Calculated properties

Within vdW-DF2, Sn2CN4 (Aea2) is found to have a volume per atom of 20.0 Å³ per atom.
YSc2InN4 (I4/mmm) was studied in evGW@r2SCAN, where its computed smallest direct gap equals 2.054 eV.
RbBiS2 (R3m) (on the lattice of CsBiS2) was studied in hybrid DFT (HSE06), where its computed band gap equals 2.01 eV. In experiments on unstrained RbBiS2 (R-3m), the band gap is 1.36 eV (300 K, thermal gap).
BAl6P6As (R3m) was studied in DFT (LDA), where its reciprocal of the direction-averaged inverse hole effective mass equals 0.373 m_0.
Within rev-vdW-DF2, LiH4WNS4 (I-4) is found to have a computed smallest direct gap of 1.928 eV.
Al4PAs3 (P-4m2) (+2% biaxial strain in the (001) plane) was studied in hybrid DFT (HSE06), where its computed smallest direct gap equals 1.930 eV.
Within DFT-PBEsol, 2H-copper aluminum oxide (+1.6% equibiaxial strain in (10-10), other strain components zero) is found to have a ΔE vs. the undeformed cell of 7.211 meV atom⁻¹ and an average in-plane stress (σ_xx + σ_yy)/2 (tensile > 0) of 7.881 GPa.
BeCd2STe2 (I-4m2) was studied in PET-OMAD-S (machine-learned potential), where its volume per atom equals 26.7 Å³ per atom.
Within HSE06+D3(BJ), GeSn2Se6 (C2/m) is found to have a computed smallest direct gap of 1.008 eV.
W3MoRu2 (P4/mmm) was studied in HSE12s, where its N(E) within ~0.2 eV of E_F equals 0.733 states/eV per atom.
cubic hafnium(IV) nitride (I-43d) was studied in DFT-PBEsol, where its volume per atom equals 10.5 Å³ per atom. When it is measured, the volume is 10.75 Å³/atom (diffraction).
Ti2SiO (R3m) was studied in r2SCAN+D3(BJ), where its E_f equals -1.53 eV atom⁻¹.
SrCaCuGa (Amm2) (keeping the SrCaPdGa lattice) was studied in DFT-PBEsol, where its λ_e-ph equals 0.426 and its mean free path of electrons at room temperature equals 5.375 nm.
SrO4Br2 (Ccce) (keeping the SrO4Cl2 lattice) was studied in r2SCAN+D3(BJ), where its lowest zone-centre optic mode frequency (negative when imaginary) equals 74.87 cm^-1.
Within r2SCAN+SOC, Ir3Ru (P4/mmm) is found to have a N(E) within ~0.2 eV of E_F of 0.888 states/eV per atom and a Fermi velocity averaged over the Fermi surface of 6.221 10⁵ m/s.
Within DFT-PBEsol, ScZrRu2 (P4/mmm) is found to have an E_f of -0.63 eV atom⁻¹.